First-principles data

* B1 potassium bromide: revPBE+D3 (remark: without LO-TO splitting) top optical phonon 114 cm-1; vs observed: KBr (Fm-3m): highest zone-centre phonon = 115 cm⁻¹ (film, far-infrared transmission)